| Formula | Space group | System | Method | Atomic volume [A^3/atom] | measured |
|---|---|---|---|---|---|
| cubic indium gallium antimonide (In₃GaSb₄) | #215 | - | PBEsol | 33.1 | - |
| Nb3TaN4 | P-6m2 | - | PET-OMat-S (machine-learned potential) | 10.9 | - |
| TaMo2B6 | R-3m | - | rSCAN | 8.9 | - |
| w-InN | - | uniaxial strain ε = +2.4% along [11-20] | PBEsol | 15.5 | unstrained InN (P63mc): volume 15.39 Å³/atom (diffraction) |